Simulation summary

Crystal, Symmetry, System, Method, Remark, Calculated widest gap near the Fermi level [eV], Net spin moment of the cell [μB], Largest spin moment on one atom [μB], experiment
ordered GaP0.5As0.5, "P3m1, no. 156", "Ge_Ga (site 4 of 6), 1 of 18 replaced", HSEsol, doubtful, 0.858, 0.499, 0.053, "undoped GaP0.5As0.5 (alloy, F-43m): band gap = 2.0 eV (300 K)"